Calculated properties

| formula | symmetry | case | measured | functional | remark | result |
|---|---|---|---|---|---|---|
| monoclinic Ba2Mg4Mn2Rh3Pd4 (001) | Cm, no. 8 | - | - | r²SCAN+rVV10 | - | surface formation energy 0.29 J/m² |
| orthorhombic BaHgSe2 | Pnma, no. 62 | - | BaHgSe2 (Pmc21): band gap 1.56 eV (optical diffuse reflectance spectroscopy) | r²SCAN | - | calculated bandgap 2.12 eV |
| orthorhombic BaLu4Sn4Se | Pmmn, no. 59 | - | - | r²SCAN+rVV10 | - | average volume per atom 27.2 A^3/atom |
| orthorhombic NbO2 (niobium dioxide) | Pna2_1, no. 33 | (110) facet | - | r²SCAN | - | surface formation energy 1.16 J/m² |
| trigonal CePrF6 | P321, no. 150 | - | - | r²SCAN | 4f moments left out; the magnetic order is undecided | maximum atomic magnetic moment μ_max 0.95 μB; saturation magnetization 0.11 T; magnetic energy difference ΔE = E_other − EFM (lowest-energy other order) 0.0 meV per magnetic atom |
| monoclinic SrRu3O6 (10-1) | C2/m, no. 12 | - | - | r²SCAN | - | E_vac − EF 4.05 eV |
| orthorhombic ThIr | Cmcm, no. 63 | - | band gap 0 eV (a metal, no gap) | r²SCAN | - | calculated bandgap 0.00 eV |
| triclinic Fe2CoB3 (001) | P-1, no. 2 | - | - | r²SCAN | - | surface formation energy 2.04 J/m² |